Calculated properties

Cu2EuGe2 (space group I4/mmm, No. 139); r2SCAN; largest atomic magnetic moment 6.73 μB; magnetization 0.00 T; modulus of the electron spin polarization P(E_F) 0.0 %; lowest energy among non-FM spin configurations, referenced to FM -10 meV per magnetic atom [observed: ordered moment 6.7 μB (polycrystal, for Eu, 5 K, neutron powder diffraction)]
RuFeBa2O6 (space group P-6m2, No. 187); r2SCAN+U; largest atomic magnetic moment 3.90 μB; magnetization 0.00 T
NiCo9 (space group R-3m, No. 166); r2SCAN; largest atomic magnetic moment 1.95 μB; magnetization 1.86 T; modulus of the electron spin polarization P(E_F) 67 %; lowest energy among non-FM spin configurations, referenced to FM 39 meV per magnetic atom
FeMn2OF5 (space group P-42_1m, No. 113); r2SCAN+U; largest atomic magnetic moment 4.24 μB; magnetization 0.00 T; lowest energy among non-FM spin configurations, referenced to FM -81.9 meV per magnetic atom
Fe2O3 (space group P-1, No. 2); r2SCAN+U; largest atomic magnetic moment 3.97 μB; magnetization 0.00 T; lowest energy among non-FM spin configurations, referenced to FM -188.6 meV per magnetic atom [observed: Fe2O3 (α, R-3c): ordered moment 4.9 μB (for Fe); Fe2O3 (γ, spinel, Fd-3m): saturation magnetisation 0.5 T]
WVSr2O6 (space group I4/m, No. 87); r2SCAN+U; largest atomic magnetic moment 1.49 μB; magnetization 0.00 T; lowest energy among non-FM spin configurations, referenced to FM -28 meV per magnetic atom
Tc2Np (space group R-3m, No. 166); r2SCAN; largest atomic magnetic moment 3.30 μB; magnetization 0.61 T; modulus of the electron spin polarization P(E_F) 18 %; lowest energy among non-FM spin configurations, referenced to FM 10 meV per magnetic atom
TaCo2Cs3O8 (space group P-3m1, No. 164); r2SCAN+U; largest atomic magnetic moment 2.90 μB; magnetization 0.00 T; lowest energy among non-FM spin configurations, referenced to FM -41 meV per magnetic atom
Ir2Rh3Mn3 (space group Cmmm, No. 65); r2SCAN; largest atomic magnetic moment 3.59 μB; magnetization 0.28 T; modulus of the electron spin polarization P(E_F) 40 %; lowest energy among non-FM spin configurations, referenced to FM -163 meV per magnetic atom
Co3F8 (space group C2/m); r2SCAN+U; largest atomic magnetic moment 3.08 μB; magnetization 0.43 T; lowest energy among non-FM spin configurations, referenced to FM -51 meV per magnetic atom
NbSr2O4 (space group I4/mmm, No. 139); r2SCAN; largest atomic magnetic moment 0.30 μB; magnetization 0.00 T; modulus of the electron spin polarization P(E_F) 0.0 %; lowest energy among non-FM spin configurations, referenced to FM -5 meV per magnetic atom
VNiLiF7 (space group C2, No. 5); r2SCAN+U; largest atomic magnetic moment 1.74 μB; magnetization 0.00 T; lowest energy among non-FM spin configurations, referenced to FM -5.6 meV per magnetic atom
elpasolite FeNaK2F6; r2SCAN+U; largest atomic magnetic moment 4.09 μB; magnetization 0.00 T; lowest energy among non-FM spin configurations, referenced to FM -1 meV per magnetic atom
AcMnAs2 (space group P4/nmm); r2SCAN; largest atomic magnetic moment 3.86 μB; magnetization 0.00 T; modulus of the electron spin polarization P(E_F) 0.0 %; lowest energy among non-FM spin configurations, referenced to FM -53 meV per magnetic atom
CuCl4 (space group P2_1/c, No. 14); r2SCAN (remark: the magnetic order is undecided); largest atomic magnetic moment 0.56 μB; magnetization 0.09 T; lowest energy among non-FM spin configurations, referenced to FM 0.0 meV per magnetic atom
Au4Mg4Gd (space group I4/mmm, No. 139); r2SCAN; largest atomic magnetic moment 7.14 μB; magnetization 0.00 T; modulus of the electron spin polarization P(E_F) 0.0 %; lowest energy among non-FM spin configurations, referenced to FM -1 meV per magnetic atom
MnThTa2O6 (space group Imm2); r2SCAN+U; largest atomic magnetic moment 4.07 μB; magnetization 0.00 T; lowest energy among non-FM spin configurations, referenced to FM -17 meV per magnetic atom
MnKCl3 (space group P4/mbm, No. 127); r2SCAN; largest atomic magnetic moment 4.39 μB; magnetization 0.00 T; lowest energy among non-FM spin configurations, referenced to FM -63 meV per magnetic atom [observed: MnKCl3 (α, Pnma): ordered moment 4.6 μB (for Mn)]
Mn3VO3F3 (space group R3); r2SCAN+rVV10; largest atomic magnetic moment 4.14 μB; magnetization 0.30 T; lowest energy among non-FM spin configurations, referenced to FM -84 meV per magnetic atom
CoPdF6 (space group R-3); r2SCAN; largest atomic magnetic moment 2.69 μB; magnetization 0.36 T; lowest energy among non-FM spin configurations, referenced to FM 9 meV per magnetic atom
VAl2BeO6 (space group Pnma, No. 62); r2SCAN+U (remark: the magnetic order is undecided); largest atomic magnetic moment 0.79 μB; magnetization 0.13 T; lowest energy among non-FM spin configurations, referenced to FM 0.0 meV per magnetic atom
AgCrK4As3 (space group P2_1/m, No. 11); r2SCAN; largest atomic magnetic moment 3.32 μB; magnetization 0.00 T; lowest energy among non-FM spin configurations, referenced to FM -149 meV per magnetic atom
Cr2O3 (space group C2/c); r2SCAN+U; largest atomic magnetic moment 2.39 μB; magnetization 0.00 T; lowest energy among non-FM spin configurations, referenced to FM -63 meV per magnetic atom [observed: Cr2O3 (R-3c): ordered moment 2.8 μB (for Cr, 4.2 K)]
K2Mn2CrS4 (space group Ibam); r2SCAN+rVV10; largest atomic magnetic moment 3.86 μB; magnetization 0.00 T; lowest energy among non-FM spin configurations, referenced to FM -355.2 meV per magnetic atom